Compound & Symmetry & Case & expt. & Method & Remark & Result \\
\hline
ordered Ga0.5Al0.5As & #156 & - & - & PET-MAD-S 1.6 (machine-learned potential) & - & C44 32.46 GPa \\
AlGaO3 & #148 & - & - & DFT-PBE & - & orientationally averaged effective hole mass (harmonic average) 1.713 m_0 \\
InNi2Sb & #31 & under uniaxial strain of -1.5% in the [010] direction & - & DFT-PBE & - & DOS near EF (about ±0.2 eV) 0.367 states/eV per atom \\
NiFeLi2O4 & #119 & (110)-plane biaxial strain: -0.8% & - & DFT-PBEsol & - & lattice constant a 3.999 Å; lattice constant c 8.057 Å; crystal density 4.961 g/cm3; average nearest-neighbor distance ⟨dNN⟩ 1.910 Å; shortest Li–neighbor distance in the first coordination shell 2.003 Å; maximum first-shell bond length around lithium 2.169 Å \\
PbIn2P2 & #63 & under uniaxial strain of -1.6% in the [100] direction & - & DFT-PBEsol & - & maximum first-shell bond length around indium 3.173 Å; mean lateral strain ε_lat 0.227 % \\
PtIrW2 & #25 & - & - & SevenNet-l3i5 (machine-learned potential) & - & average volume per atom 15.4 Å³ per atom \\
Ir3RuSi8 & #65 & - & - & DFT-PBE & doubtful: it includes the strain energy of another functional's geometry & formation energy from the elements -0.36 eV/atom \\
Li2ReCl6 & #148 & - & - & rVV10 & not the ground state; doubtful & CBM effective mass 2.25 m_0 \\
perovskite magnesium metagermanate & - & - & - & SevenNet-l3i5 (machine-learned potential) & - & lowest zone-center optical phonon frequency (negative if imaginary) -60.94 cm^-1 \\
AlRuTi5C3 & #160 & under uniaxial strain of +1% in the [0001] direction & - & MACE-MPA-0 (machine-learned potential) & - & total energy per atom referenced to zero strain 0.975 meV per atom; stress along the uniaxial loading direction (positive for tension) 2.527 GPa \\
InAgAuPd & #216 & - & - & DFT (LDA) & - & DOS near EF (about ±0.2 eV) 0.315 states/eV per atom; avg. Fermi velocity vF 11.71 10⁵ m/s; C11 152.2 GPa; C12 161.4 GPa; C44 72.84 GPa \\
defect chalcopyrite cadmium indium telluride & #82 & under uniaxial strain of -0.8% in the [001] direction & - & DFT-PBEsol & - & mean lateral strain ε_lat 0.310 % \\
zirconium germanate & #119 & - & ZrGeO4 (I41/a): volume = 10.41 Å³/atom (diffraction) & DFT-PBEsol & - & average volume per atom 12.5 Å³ per atom \\
SnTiTeSSe2 & - & 2D form, under an in-plane biaxial strain of +0.5% & - & PET-MAD-S 1.6+D3(BJ) (machine-learned potential) & - & total energy per atom referenced to zero strain 0.446 meV per atom; average in-plane stress (tensile positive) 0.353 N/m \\
Sn2SSe & Amm2 & -3% biaxial strain in the (001) plane & - & LDA (VWN) & doubtful & calculated E_gap 0.00 eV \\
ordered Ge0.125Si0.875C & #156 & under uniaxial strain of -0.75% in the [0001] direction & - & PET-OMAD-S (machine-learned potential) & - & total energy per atom referenced to zero strain 0.931 meV per atom; stress along the uniaxial loading direction (positive for tension) -3.795 GPa \\